We ran WC on rutile HfO2 [P42/mnm] (at 12 GPa) and found that its volume is 11.8 Å³ per atom. In the lab, HfO2 (P21/c) at ambient pressure shows a volume of 11.53 Å³/atom (diffraction). When ordered Ti0.5Hf0.5SSe [P2/m] is calculated with PBE+D3(BJ), the volume is 21.1 Å³ per atom. We ran r²SCAN on TaP [I41md] (uniaxial [100] strain of -4.5%) and found that its volume is 15.5 Å³ per atom. When GeC [Cm] is calculated with PET-OMat-S (machine-learned potential), the volume is 14.5 Å³ per atom. When α-GeTe is calculated with GGA-PBE, the volume is 27.9 Å³ per atom. Experiment gives GeTe (Fm-3m) a volume of 27.27 Å³/atom (diffraction). We ran GGA-PBEsol on ordered WTiSi1.5Ge0.5 [Pmm2] and found that its volume is 14.6 Å³ per atom. We ran GGA-PBE on wurtzite CdTe [P63mc] and found that its volume is 36.4 Å³ per atom. When CdTe (F-43m) is measured, the volume is 34.01 Å³/atom (diffraction). We ran LDA on TiF [F-43m] (at 10 GPa) and found that its volume is 12.3 Å³ per atom. We ran GGA-PBE on Au3CdNiSe4 [P-43m] and found that its volume is 25.2 Å³ per atom. We ran Buckingham (force field) on rutile TiO2 [P42/mnm] (-2.4% equibiaxial strain in (100)) and found that its volume is 9.9 Å³ per atom. When unstrained TiO2 (P42/mnm) is measured, the volume is 10.39 Å³/atom (300 K, diffraction). We ran MACE-MPA-0 (machine-learned potential) on PdNiGe [P3m1] (+0.8% biaxial strain in the (0001) plane) and found that its volume is 14.3 Å³ per atom. When Pb2ZrNbO6 [P4/mmm] (uniaxial [110] strain of -1.5%) is calculated with SevenNet-l3i5 (machine-learned potential), the volume is 14.4 Å³ per atom. We ran GGA-PBE on In6Se7 [P21/m] (uniaxial [100] strain of -2%) and found that its volume is 27.0 Å³ per atom. In experiments on unstrained In6Se7 (P21), the volume is 25.55 Å³/atom (diffraction). When bcc Ni is calculated with LDA, the volume is 10.1 Å³ per atom. In the lab, Ni (Fm-3m) shows a volume of 10.94 Å³/atom (293 K, diffraction). When ordered CdS0.5Se0.5 [P4/nmm] is calculated with LDA, the volume is 20.5 Å³ per atom. We ran PET-OMAD-S (machine-learned potential) on ordered CdS0.125Se0.5Te0.375 [P3m1] (+0.5% equibiaxial strain in (0001)) and found that its volume is 30.1 Å³ per atom. When InCuGa2O4 [P-6m2] is calculated with SevenNet-l3i5+D3(BJ) (machine-learned potential), the volume is 12.0 Å³ per atom. We ran r²SCAN on 2H delafossite AgCoO2 and found that its volume is 10.9 Å³ per atom. We ran GGA-PBE on 3C-SiC (uniaxial [001] strain of +2%) and found that its volume is 10.7 Å³ per atom. In experiments on unstrained SiC (F-43m), the volume is 10.35 Å³/atom (diffraction). We ran PET-MAD-S 1.6 (machine-learned potential) on TaVSi4 [P2] (+1% equibiaxial strain in (001)) and found that its volume is 13.6 Å³ per atom. When CoTi [Pm-3m] is calculated with GGA-PBEsol, the volume is 12.7 Å³ per atom. When Sr5Al9 [R-3m] (-1% equibiaxial strain in (0001)) is calculated with GGA-PBE, the volume is 25.0 Å³ per atom. Experiment gives unstrained Sr5Al9 (R-3m) a volume of 25.47 Å³/atom (diffraction). We ran r²SCAN on BeSc2P2S [P-6m2] (at 1.5 GPa) and found that its volume is 20.9 Å³ per atom. When Ge is calculated with GFN1-xTB (tight binding), the volume is 24.4 Å³ per atom. Experiment gives it a volume of 22.64 Å³/atom (298 K, diffraction).